Computed values

## GaIn4N5 (I-4m2), on the lattice of ScIn4N5
DFT-HSE06 results
theoretical energy band gap: 0.6 eV
experimental value: Ga0.2In0.8N (alloy, P63mc): band gap 0.98 eV (film, 10 K, photoluminescence)

## ordered Sn0.2Si0.8C (#119)
r²SCAN0 results
theoretical energy band gap: 2.8 eV